HSE06 gives Se₇O₆F₃₀ (R3̄) a calculated direct gap Eg,dir of 3.983 eV. B1WC predicts that PbHg₃S₂Se₂ (Cmm2) has a calculated direct gap Eg,dir of 1.502 eV and a median optical transition energy of 4.400 eV. r²SCAN gives Al2Se3S2 (Cm) (on the lattice of Ga2Se3S2) a calculated direct gap Eg,dir of 2.373 eV. GW (G0W0@PBE) predicts that TlBa₂PCl₂ (P6̄m2) (+4.5% isotropic strain within the (0001) plane) has a calculated direct gap Eg,dir of 1.175 eV. B3PW91 gives AlHg₂CuSe₄ (I4̄2m) a calculated direct gap Eg,dir of 1.110 eV. M06 gives AlTlPAs (Cm) a calculated direct gap Eg,dir of 1.505 eV. r²SCANh predicts that Zr4Au4AlGa3 (P-43m) (+1% uniaxial strain along [001]) has a calculated direct gap Eg,dir of 1.177 eV and a median optical transition energy of 3.163 eV. PBE0 predicts that CdZn3O4 (P-4m2) (-0.75% biaxial strain in the (001) plane) has a calculated direct gap Eg,dir of 2.478 eV and a median optical transition energy of 9.537 eV. As measured, CdZn3O4 (alloy, P63mc) has a band gap of 2.46 eV (film, near-band-edge luminescence). HSE12s gives PbSnBe₂As₄ (I4̄) (under 4 GPa pressure) a calculated direct gap Eg,dir of 0.842 eV. HSE06 gives GaAl7P2As6 (Pm) (-1% biaxial strain in the (100) plane) a calculated direct gap Eg,dir of 2.143 eV, an E(ε) − E(0) of 2.240 meV atom⁻¹ and a direction-averaged in-plane stress σip (positive for tension) of -1.514 GPa. AM05 predicts that B-Ta₂O₅ (+1.5% isotropic strain within the (001) plane) has a calculated direct gap Eg,dir of 3.165 eV. Measurements on unstrained Ta2O5 (Amm2) find a band gap of 4.0 eV (powder, diffuse reflectance). PBEsol predicts that Pb2SiO4 (Pnma) (at 2.5 GPa) has a calculated direct gap Eg,dir of 3.054 eV. rev-vdW-DF2 predicts that MoTe₂ (P6̄m2) (under 2 GPa pressure) has a calculated direct gap Eg,dir of 1.096 eV. As measured, MoTe2 (P63/mmc) at ambient pressure has a smallest direct gap of 1.06 eV (spectroscopic ellipsometry). AM05 gives InAu₂BS₄ (I4̄) (remark: doubtful: the gap is so narrow that the bands may be crossed or inverted) a calculated direct gap Eg,dir of 0.353 eV. DSH gives C₁₀H₁₆N₄O₄ (P2₁/c) (under 1 GPa pressure) a calculated direct gap Eg,dir of 7.014 eV. PBEsol gives ordered Mg₀.₂Zn₀.₈S₀.₆Se₀.₄ (Imm2) a calculated direct gap Eg,dir of 1.806 eV. LDA gives BiGaCd₂O₆ (R3) (remark: doubtful: the gap is so narrow that the bands may be crossed or inverted) a calculated direct gap Eg,dir of 0.044 eV. HSE06 predicts that Al₄B₂N₂As₃P (P1) (under 15 GPa pressure) has a calculated direct gap Eg,dir of 0.654 eV and a median optical transition energy of 6.285 eV. PBEsol gives SrLa2Nb2O9 (I4/mmm) a calculated direct gap Eg,dir of 1.673 eV. M06 gives Ag2ZnSiSSe3 (Cm) (on the lattice of Ag2CdSiSSe3) a calculated direct gap Eg,dir of 1.842 eV. MN12-SX predicts that ordered Ta₀.₅Nb₀.₅I₃Br (C2) (uniaxial [010] strain of +0.75%) has a calculated direct gap Eg,dir of 1.161 eV. HSE06 gives CaRbH₃ (Pm3̄m) (+0.8% isotropic strain within the (001) plane) a calculated direct gap Eg,dir of 4.477 eV, an E(ε) − E(0) of 0.336 meV atom⁻¹ and a direction-averaged in-plane stress σip (positive for tension) of 0.457 GPa. HSE06 gives Al₇PSb₆ (I4̄m2) a calculated direct gap Eg,dir of 1.444 eV. r²SCANh gives YAlB2O6 (R-3) a calculated direct gap Eg,dir of 7.233 eV. HSEsol gives GaNaTe₂ (I4/mcm) a calculated direct gap Eg,dir of 0.900 eV. r²SCAN+D3(BJ)-ATM gives Lu2ScAlO6 (C2/m) (+3% uniaxial strain along [010]) a calculated direct gap Eg,dir of 4.480 eV. PBEsol gives Al₅InSbAs₅ (Pmm2) a calculated direct gap Eg,dir of 0.698 eV. HSE06+D3(BJ) gives GeF₄ (I4̄3m) (under 2 GPa pressure) a calculated direct gap Eg,dir of 8.204 eV. r²SCANh+SOC predicts that antiperovskite Ba3SnO (Pm-3m) has a calculated direct gap Eg,dir of 0.552 eV. M06-HF predicts that Pb4CdSe2Te3 (R3m) has a calculated direct gap Eg,dir of 6.082 eV. B3LYP gives ordered Mg₀.₄Hg₀.₄Zn₀.₂Se (Imm2) (cell parameters taken from Mg₂Cd₂ZnSe₅) a calculated direct gap Eg,dir of 1.925 eV. HSE06 gives Cs4Na2SbP (P-6m2) a calculated direct gap Eg,dir of 0.928 eV.